DFT results

At the HSE06 hybrid DFT level, InN₂Pa [R3m] shows a computed band gap Eg of 1.68 eV. According to r2SCAN meta-GGA, lanthanum trifluoride [Pnma] has a computed band gap Eg of 7.22 eV. Experimentally, LaF3 (P-3c1) has a band gap of 11.2 eV (at an unstated temperature). According to r2SCAN+rVV10, BeSiAs2 [Pna21] has a computed band gap Eg of 1.17 eV. According to r2SCAN meta-GGA, AsCsO₂Te₂Ti₄ [P4/mmm] has a computed band gap Eg of 0.00 eV.